DFT (PBEsol) run on YVO3 (Pnma) finished: computed Eg = 0.00 eV [lab value: optical gap = 1.6 eV (at a low temperature, by spectroscopic ellipsometry, on a single crystal)]
DFT (PBEsol) run on SrIn2P2 (R-3m), (11-20) surface, 4.1 Å film finished: computed Eg = 1.10 eV
DFT-LDA run on Al1 O4 W1 (C2/m) finished: computed Eg = 1.04 eV
DFT (PBEsol) run on Ca3 La1 Ni8 (R3m) finished: computed Eg = 0.00 eV
DFT (PBEsol) run on Ag1 Cu9(110) surface (Pmmm), t_film = 6.3 Å finished: computed Eg = 0.00 eV
r2SCAN meta-GGA run on Au4 Bi1 Pd4, (100)-oriented film, film thickness ~9 Å, plane indexed on the ordered lattice finished: computed Eg = 0.00 eV
GW (G0W0@r2SCAN) run on K2MgZrSe3S (Pm) finished: computed Eg = 2.26 eV
HISS run on Au1 La1 S2(001) surface (Pmma), t_film = 17.3 Å finished: computed Eg = 1.43 eV
r2SCAN+rVV10 run on Bi3Se3O (P63/m), (0001) surface, 6.0 Å film finished: computed Eg = 0.00 eV
HSE06 hybrid DFT run on Ni1 O2 Sb1(001) surface (C222₁), t_film = 9.8 Å (remark: doubtful) finished: computed Eg = 0.41 eV
HSE06 hybrid DFT run on O2 Y1(010) surface (C2/m), t_film = 9.3 Å finished: computed Eg = 3.78 eV
HSE06 hybrid DFT run on SrPtAl2Si (I4mm), (100) surface, 8.4 Å film finished: computed Eg = 0.00 eV
HISS run on Ge1 Zr2, (100)-oriented film, thickness ≈ 10 Å, Sc substituted for the outermost Zr finished: computed Eg = 0.00 eV
HSE06+D3 run on Hf1 S2 Se2 Zr1 (Cm), 2D form, thickness of 3 layers (remark: doubtful: the step to a band edge, which was taken from another method's bands, may not hold here) finished: computed Eg = 1.44 eV
r2SCAN+D3(BJ)-ATM run on RhPd5 (P4/mmm) finished: computed Eg = 0.00 eV
DFT (PBEsol) run on Li1 P1 Sr1(112̄0) surface (P6̄m2), t_film = 8.5 Å finished: computed Eg = 0.41 eV
HSE06 hybrid DFT run on Ag2 Mg6 Pt1(101̄1) surface (P3̄m1), t_film = 11.0 Å finished: computed Eg = 0.00 eV
HSE12 run on Cu2 Mn1 Zn6(010) surface (C2/m), t_film = 5.7 Å (remark: not the ground state) finished: computed Eg = 0.00 eV
HISS run on Ag1 Cu1 Ni1 Sn1(101̄0) surface (R3̄m), t_film = 6.3 Å finished: computed Eg = 0.00 eV
HSE06 hybrid DFT run on Ga3 La1 Pt1(100) surface (I4mm), t_film = 6.5 Å finished: computed Eg = 0.00 eV
HSE06 hybrid DFT run on SrPdZnGe2 (I-4m2) finished: computed Eg = 0.00 eV
HSE06 hybrid DFT run on Li4 O5 Se1(001) surface (C2/c), t_film = 15.5 Å finished: computed Eg = 4.86 eV
r2SCAN+rVV10 run on Ni1 Sc1 Si1 (Imma) finished: computed Eg = 0.00 eV
r2SCAN meta-GGA run on Al1 N1 Ti1 (I4̄m2) finished: computed Eg = 0.00 eV